First-principles data

Measurements on TaC (phase not stated) find a mean surface energy of 1.29 J/m² (1373 K). When the (001) face of rock-salt TaC in Fm-3m, no. 225 (slab thickness = 8.9 Å) is calculated with WC (remark: doubtful: it includes the strain energy of another functional's geometry), the surface energy per unit area is 1.80 J/m2. When the (111) face of cubic Ag3 Ti1 in Pm-3m, no. 221 (slab thickness = 9.4 Å) is calculated with DFT (PBEsol), the DOS within ~0.2 eV of E_F is 1.167 states/eV per atom, the spin polarization around the Fermi energy is 57.01 % and the maximum site-projected spin moment is 1.371 μ_B. We ran DFT (PBEsol) on tetragonal Cu2 Pt1 in I4/mmm, no. 139 and found that its lattice constant a is 2.756 Å, its unit-cell edge length c is 9.963 Å, its theoretical density is 14.14 g/cm3, its mean NN distance is 2.516 Å and its shortest interatomic distance is 2.471 Å. When the (10-11) surface of Ca2P in R-3m (3.5 Å film) is calculated with r2SCAN meta-GGA, the DOS within ~0.2 eV of E_F is 0.678 states/eV per atom. When monoclinic Nb1 O5 Ta1 in P21/m, no. 11 is calculated with HSE06@PBE, the calculated VBM–CBM gap is 4.04 eV. We ran DFT (PBE) on trigonal C2 Si1 W1 in P3m1, no. 156 and found that its volume per atom is 11.8 Å³/atom. We ran PET-MAD-S 1.6 (machine-learned potential) on the (11-20) face of trigonal C1 N1 Ti1 W1 in P3m1, no. 156 (slab thickness = 4.3 Å) and found that its surface energy per unit area is 3.46 J/m2. We ran DFT (PBEsol) on Cu2InAlO4 in C2/m and found that its lattice constant a is 11.50 Å, its b lattice parameter is 3.048 Å, its unit-cell edge length c is 5.410 Å, its theoretical density is 5.889 g/cm3, its mean NN distance is 1.884 Å and its conventional unit cell angle β is 98.26 °. When the (11-20) face of trigonal Al1 P2 Sc1 in P3m1, no. 156 (slab thickness = 6.0 Å) is calculated with DFT (PBEsol), the mean NN distance is 2.377 Å, the geometric slab thickness excluding atomic radii is 4.409 Å and the shortest interatomic distance is 2.302 Å. We ran r2SCAN meta-GGA on zinc-blende SnGe and found that its volume per atom is 28.8 Å³/atom. When Bi at the Zr position in orthorhombic O2 Zr1 in Ccce, no. 68 (doped at 1 in 8, biaxially strained by +2% in the (110) plane) is calculated with DFT (PBEsol), the total spin moment per cell is 1 μ_B and the maximum site-projected spin moment is 0.170 μ_B. We ran PET-OMAD-S+D3(BJ) (machine-learned potential) on orthorhombic La4 S3 Se3 in Pmc21, no. 26 and found that its E_form is -1.97 eV atom⁻¹. Experiment gives bulk Al2 O3 (R-3c) a band gap of 9.6 eV (XPS valence edge plus core-level electron energy loss onset). When the (0001) face of trigonal Al2 O3 in P3121, no. 152 (slab thickness = 8.3 Å) is calculated with HSE06@PBE, the calculated VBM–CBM gap is 5.28 eV. When the (100) face of monoclinic Cu5 Ni2 in C2/m, no. 12 (slab thickness = 4.1 Å) is calculated with DFT (PBEsol), the DOS within ~0.2 eV of E_F is 0.909 states/eV per atom. When the (11-20) face of rhombohedral Cu1 Zn1 in R-3m, no. 166 (slab thickness = 7.9 Å) is calculated with PBE+D3 (remark: doubtful: it includes the strain energy of another functional's geometry), the surface energy per unit area is 1.88 J/m2. When a nanosheet of alpha-SnO in P4/nmm, no. 129 (1 monolayer) is calculated with PBE+D3(BJ), the energy of cleavage is 0.55 J/m2. We ran DFT (PBEsol) on P substituting for Se (next to 1 Bi and 2 Sb) in a sheet of BiSbSe2Te (1 in 8) and found that its WF is 5.51 eV. When N substituting for O (site 2 of 4) in CdSn5O6 in Pmm2 (8.33% N) is calculated with PBE+D3(BJ), the lattice constant a is 3.815 Å, the b lattice parameter is 11.52 Å, the unit-cell edge length c is 4.702 Å, the average distance from the impurity site to the 4 nearest atoms is 2.191 Å and the per-atom volume change ΔV/V_0 is 0.890 %. Measurements on Ga (Cmce) find a density of 5.904 g/cm³ (near STP). We ran r2SCAN meta-GGA on fcc Ga and found that its lattice constant a is 4.150 Å, its theoretical density is 6.477 g/cm3, its mean NN distance is 2.935 Å and its average bond length from Ga to its 12 closest atoms is 2.935 Å. When the (110) face of cubic Al1 Hf1 Pd1 in F-43m, no. 216 (slab thickness = 8.7 Å) is calculated with DFT (PBEsol), the mean NN distance is 2.560 Å, the geometric slab thickness excluding atomic radii is 6.312 Å and the shortest interatomic distance is 2.529 Å. When monoclinic Cd1 Mg2 O3 in Cm, no. 8 is calculated with DFT (PBE), the E_form is -2.09 eV atom⁻¹. Measurements on TiC (Fm-3m) find a mean surface energy of 1.19 J/m² (polycrystal). When the (001) face of rock-salt TiC (slab thickness = 12.9 Å) is calculated with DFT-LDA (remark: doubtful: it includes the strain energy of another functional's geometry), the surface energy per unit area is 2.09 J/m2. When the (001) face of MoPt2-type VPt2 (slab thickness = 4.2 Å) is calculated with rev-vdW-DF2, the calculated VBM–CBM gap is 0.00 eV. We ran optB88-vdW on monoclinic Cd1 O6 Ta2 in C2/m, no. 12 and found that its harmonic average of the effective mass of holes over crystal directions is 1.186 m_e.